Sn2VS6 in P-3m1, No. 164 by DFT (LDA) -> mean atomic volume 20 Å^3/atom
Fe2Mn in C2/m, No. 12, -1.6% (010) biaxial strain by MEAM (force field) -> E_strain 2.526 meV/atom, mean in-plane normal stress in the tension-positive convention -2.201 GPa
PbGe in P63mc, No. 186 by rev-vdW-DF2 (remark: without LO-TO splitting) -> top zone-centre optical mode 173 1/cm
double perovskite WCuSr2O6, +3% axial strain in the [100] direction by DFT-PBE (remark: doubtful) -> DOS within ~0.2 eV of E_F 0.166 states/eV per atom, E_strain 4.075 meV/atom
MoTaN in I-4m2, No. 119 by DFT-PBEsol (remark: doubtful) -> DOS within ~0.2 eV of E_F 0.292 states/eV per atom
InAuPdSn in P3m1 by DFT-PBEsol (remark: without LO-TO splitting) -> top zone-centre optical mode 198 1/cm
Sc2F3Br3 in R3, No. 146 by PBE+D3(BJ) (remark: doubtful) -> harmonic average of the effective mass of holes over crystal directions 0.962 m0
insoluble anhydrite (CaSO4) by WC (remark: doubtful: it includes the strain energy of another functional's geometry) -> ΔE_f -2.3 eV/atom; vs measured: formation enthalpy -1434.1 kJ/mol (orthorhombic, 298 K)
ZrS2, two-dimensional structure, uniaxial strain ε_yy = +4.8%, y in-plane and ⊥ shortest lattice vector by DFT (r2SCAN) -> ionisation energy 6.8 eV
Y4Sb2Se3 in P-43m, No. 215, constrained to the Y4Sb2Te3 lattice by hybrid DFT (HSE06) -> calculated band gap 0.9 eV
Al5C3N in P63/mmc, No. 194, ε = +2% along [0001], all other strain components zero by DFT-PBEsol -> lowest zone-centre optic mode frequency (negative when imaginary) 84.82 1/cm, ⟨ε_∞⟩ 7.346, static refractive index n(0) averaged over directions 2.710, birefringence (n_e − n_o) 0.189
Pt5Rh2Ru7 in P3m1, No. 156, +2.4% (10-10) biaxial strain by DFT-PBEsol -> DOS within ~0.4 eV of E_F 1.209 states/eV per atom, E_strain 25.34 meV/atom, mean in-plane normal stress in the tension-positive convention 11.67 GPa
Ag4In2Cl5Br in P3m1, No. 156, +2% (10-10) biaxial strain by DFT-PBE -> harmonic average of the effective mass of holes over crystal directions 1.274 m0, E_strain 1.334 meV/atom, mean in-plane normal stress in the tension-positive convention 0.365 GPa
GaFeO2I2, two-dimensional structure by DFT-PBEsol -> net magnetic moment μ 0.0 Bohr magnetons per atom
alpha-MoSi2 in I4/mmm, +2.4% uniaxial strain along [001] by PET-MAD-S 1.6 (machine-learned potential) (remark: without LO-TO splitting) -> top zone-centre optical mode 387 1/cm; vs measured: unstrained MoSi2 (I4/mmm): highest zone-centre phonon 440 cm⁻¹ (Raman scattering)
GaInPSb in Pmm2, No. 25, -0.8% (001) biaxial strain by DFT-PBE -> a 4.220 Å, b-axis lattice constant 4.278 Å, c-axis length 6.171 Å, mass density 5.027 g/cm^3, mean nearest-neighbour (NN) spacing 2.550 Å, minimum first-shell distance around In 2.600 Å
TiSn4S9Se in P3m1 by DFT (LDA) -> ΔE_f -0.7 eV/atom
Li2ZrF6 in P-31m, +1% biaxial strain in the (0001) plane by DFT (LDA) (remark: doubtful) -> harmonic average of the effective mass of holes over crystal directions 2.101 m0
A15 GaMo3, +0.75% axial strain in the [001] direction by DFT (r2SCAN) -> mass density 9.797 g/cm^3, mean nearest-neighbour (NN) spacing 2.544 Å, minimum first-shell distance around Mo 2.465 Å, longest Mo–neighbour distance in the first coordination sphere 3.041 Å, average transverse strain -0.175 %
zinc-blende SiGe by PET-OMAD-S (machine-learned potential) -> G_Hill 46.46 GPa, Hill-averaged Young's modulus 116.0 GPa, energy difference ΔE with respect to the R-3m phase 0.92 meV/atom
LiLa4CuO8 in Cmmm by PBE+D3(BJ) -> calculated direct band gap 1.078 eV
Al2GaInN4 in Pm, No. 6, +2% (001) biaxial strain by DFT-PBE -> a 5.371 Å, b-axis lattice constant 3.311 Å, c-axis length 5.615 Å, mass density 4.898 g/cm^3, mean nearest-neighbour (NN) spacing 1.950 Å, minimum first-shell distance around In 2.118 Å
Cu2H2OS in Pm, No. 6, -0.8% (001) biaxial strain by MACE-MPA-0 (machine-learned potential) (remark: without LO-TO splitting) -> top zone-centre optical mode 3466 1/cm
MoRe2O9 in Cmmm, No. 65 by DFT-PBE -> mean atomic volume 15 Å^3/atom